Formula, Space group, System, Method, Remark, Result, experiment
hafnium(III) nitride, "P6̄m2, #187", -, LDA, -, formation energy -1.8 eV per atom, "HfN (B1, Fm-3m): formation enthalpy = -88.2 kcal/mol (298 K)"
FeHf₂NbO₈ (iron hafnium niobium oxide), "Cmm2, #35", -, PET-OMat-S (machine-learned potential), without LO-TO splitting, highest zone-center phonon 783 cm⁻¹, -
NaVS3, R3c, -, SevenNet-0+D3(BJ) (machine-learned potential), -, elastic constant C11 79.61 GPa; elastic constant C12 68.19 GPa; elastic constant C13 41.64 GPa; elastic constant C33 60.66 GPa; elastic constant C44 -9.05 GPa, -
Nb-W-Al compound NbWAl₆, "Cmmm, #65", -, r2SCAN, -, density 5.973 g/cm³; mean distance to the nearest neighbour 2.689 Å; lattice constant a 5.383 Å; lattice constant b 8.409 Å; lattice constant c 5.388 Å; mean distance from the W site to its 12 nearest neighbours 2.787 Å, -
Pb2ZrTiO6, Pmm2, +1% biaxial strain in the (010) plane, LDA+U, -, "energy relative to the unstrained cell 2.037 meV/atom; mean in-plane stress, positive in tension 2.403 GPa", -
Cu₃CSe, "Amm2, #38", +0.8% uniaxial strain along [010], PBE, -, lattice constant a 3.977 Å; lattice constant b 6.184 Å; lattice constant c 5.312 Å; density 7.159 g/cm³; mean distance to the nearest neighbour 2.118 Å; shortest distance from Cu to its first shell of neighbours 2.005 Å, -
Co₆AuGe₄ (cobalt gold germanide), "R3̄m, #166", -, PBE, -, magnetic moment 0.0 μB per atom, -
Ta₃IrO₈ (tantalum iridium oxide), "P2/m, #10", -, PET-OMat-S (machine-learned potential), -, shear modulus (Hill average) 77.07 GPa; Young's modulus (Hill average) 208.2 GPa; Poisson's ratio (Hill average) 0.351; longitudinal speed of sound in a polycrystal 5.771 km/s; transverse speed of sound in a polycrystal 2.766 km/s; elastic Debye temperature 406.1 K, -
Sr2MnCoO6, P4/mmm, -, PET-OMat-S (machine-learned potential), without LO-TO splitting, highest zone-center phonon 486 cm⁻¹, -
VS2, Imma, -, LDA, -, magnetic moment 0.3 μB per atom, -
TaVO₅ (tantalum vanadium oxide), "Pmn2₁, #31", -0.8% biaxial strain in the (010) plane, PBE, -, lowest optical phonon at the zone centre (negative if imaginary) 33.75 cm⁻¹, -
CuSr₂O₂I₂, -, "atomically thin sheet, -0.5% biaxial strain in its plane", PBE, -, computed band gap 0.0 eV, -
ordered Ge₀.₅Si₀.₅O₂, "P2₁/c, #14", +0.75% uniaxial strain along [001], TASK, -, computed smallest direct gap 4.765 eV, -
zinc-blende boron monophosphide, -, -, PBE+D3(BJ), -, Poisson's ratio (Hill average) 0.128; Vickers hardness (empirical estimate) 25.51 GPa; longitudinal speed of sound in a polycrystal 11.44 km/s; transverse speed of sound in a polycrystal 7.467 km/s; elastic Debye temperature 1081 K, "Poisson's ratio = 0.19, Vickers hardness = 33 GPa (indentation), Debye temperature = 985 K"
CoAgSi₂ (cobalt silver silicide), "Pmn2₁, #31", -, PET-OMat-S (machine-learned potential), -, volume 15 Å³ per atom, -
CrSbO₂F₂, "C2/c, #15", -, PBE+U, -, volume 14 Å³ per atom, -
YScAlN₃ (yttrium scandium aluminum nitride), "I4mm, #107", -, LDA, -, volume 11 Å³ per atom, -
1T-TiSe2, P-3m1, +2% biaxial strain in the (0001) plane, rev-vdW-DF2, without LO-TO splitting, highest zone-center phonon 284 cm⁻¹, -
simple cubic elemental bismuth, "Pm3̄m, #221", -, PBE, -, density of states at the Fermi level 0.581 states/eV per atom; mean Fermi velocity 16.56 10⁵ m/s; shear modulus (Hill average) 17.83 GPa; Young's modulus (Hill average) 47.37 GPa; elastic constant C11 120.1 GPa; elastic constant C12 8.89 GPa, "Bi (R-3m): shear modulus = 11.9 GPa (295 K, measured on polycrystal), Young's modulus = 31.7 GPa (in tension)"
lutetium orthoaluminate, "C2/m, #12", -, PBE, -, volume 12 Å³ per atom, -
Ga5AlAs6, P3m1, -, WC, -, computed smallest direct gap 0.536 eV, -
wolframite-type MnReO4, P2/c, -, r2SCAN, -, magnetic moment 0.0 μB per atom, -
Nd-La-Co compound NdLaCo₁₀, "Pmmm, #47", -1.5% biaxial strain in the (100) plane, PBE, -, longest distance from La to its first shell of neighbours 3.194 Å; strain normal to the (100) plane 1.497 %, -
L11 CuNi, "R3̄m, #166", -, r2SCAN, doubtful: it includes the strain energy of another functional's geometry, energy relative to the P4/mmm structure -38.11 meV/atom, -
tantalum monophosphide, "P6̄m2, #187", -, PBEsol, -, lowest optical phonon at the zone centre (negative if imaginary) 349.2 cm⁻¹, -
Mn₂CdGeO₅, "P4/nmm, #129", -, PBE+U, -, largest spin moment on one atom 4.630 μB, -
AuKSeO₆, "P312, #149", -, PBE, -, lattice constant a 5.118 Å; lattice constant c 6.109 Å; density 4.926 g/cm³; mean distance to the nearest neighbour 1.962 Å; shortest distance from Au to its first shell of neighbours 2.034 Å; longest distance from Au to its first shell of neighbours 2.034 Å, -
In₂AlN₃ (indium aluminum nitride), "Cmc2₁, #36", +3% biaxial strain in the (001) plane, SevenNet-0 (machine-learned potential), -, "energy relative to the unstrained cell 20.55 meV/atom; mean in-plane stress, positive in tension 7.407 GPa", -
BaSrTi2O6, Pm, -1.6% biaxial strain in the (100) plane, PET-OMAD-S (machine-learned potential), -, volume 12 Å³ per atom, -
LiNbO3-type manganese metastannate, -, -, r2SCAN+rVV10, doubtful: it includes the strain energy of another functional's geometry, formation energy -1.9 eV per atom, -
CoNi₄Si₁₀ (cobalt nickel silicide), "R3̄m, #166", -, MACE-MPA-0 (machine-learned potential), -, shear modulus (Hill average) 55.78 GPa; Young's modulus (Hill average) 151.1 GPa; elastic constant C11 255.5 GPa; elastic constant C12 136.9 GPa; elastic constant C13 127.9 GPa; elastic constant C33 265.7 GPa, -
PbSnSeTe, P4/mmm, at 3 GPa, PBE, -, volume 30 Å³ per atom, -